First-principles data

compound; space group; case; functional; remark; result; observed
GaS; R-3m, #166; shear strain of +2.25% between the [11-20] and [0001] directions; PBEsol+D3(BJ); -; calculated band gap 1.25 eV; GaS (3-layer polytype, R-3m): band gap 2.55 eV (film, room-temperature photoluminescence)
TaNb2RuN4; Pmm2, #25; -; PBEsol; without LO-TO splitting; maximum zone-center phonon frequency (no LO-TO splitting) 655 cm^-1; -
In3GaPSb3; Pm, #6; shear strain of +4.5% between the [001] and [010] directions; SevenNet-l3i5 (machine-learned potential); -; "total energy per atom referenced to zero strain 3.544 meV/atom; shear stress 0.783 GPa"; -
AgAlSeTe; I2_12_12_1, #24; -; LDA; -; hole conductivity effective mass (directional harmonic mean) 0.292 m0; -
Ta2WB6; R-3m, #166; -; AM05; -; V/N 8.9 Å^3/atom; -
RbGaGe; P6_3/mmc, #194; -; SevenNet-0+D3(BJ) (machine-learned potential); without LO-TO splitting; maximum zone-center phonon frequency (no LO-TO splitting) 204 cm^-1; -
NaLa2TaS4O2; P1, #1; -; PBEsol; without LO-TO splitting; maximum zone-center phonon frequency (no LO-TO splitting) 632 cm^-1; -
Zn2Cd3S3Se2; R3m, #160; -; r²SCAN; -; minimum optical phonon frequency ω_min at the Γ point (imaginary modes negative) 24.94 cm^-1; -
MgGeN2; I-42d, #122; -; r²SCAN; -; electron effective mass m* 0.25 m0; -
TiTe4; P4/mcc, #124; -; r²SCAN; -; "lattice constant a 6.524 Å; cell parameter along the c axis 7.111 Å; density ρ 6.125 g/cm³; mean NN distance 2.895 Å"; -
Hf2O; Pnnm, #58; -; HSE12s; -; calculated band gap 0.00 eV; -
Au6LiAg; Cmmm, #65; -; mBEEF; -; V/N 16.4 Å^3/atom; -